Calculated properties

Formula; Space group; Case; measured; Method; Remark; Result
Ga2PSb; P4/mmm; -; -; MS2; -; theoretical E_gap 0.00 eV
elpasolite Cs2NaYF6; Fm-3m; -; highest zone-centre phonon 468 cm⁻¹; PET-MAD-S 1.6 (machine-learned potential); without LO-TO splitting; top zone-centre optical mode 464 cm^-1
Ca2BiNbO6; Amm2; -; -; HSE06@PBE; -; theoretical E_g^dir 4.548 eV
Sc2YN3; P-3m1; +1% biaxial strain in (0001), no Poisson relaxation; -; DFT-PBEsol; -; "mean distance to the closest neighbouring atom 2.303 Å; minimum first-shell distance around Y 2.379 Å; longest center-to-vertex distance in the Y coordination polyhedron 2.379 Å"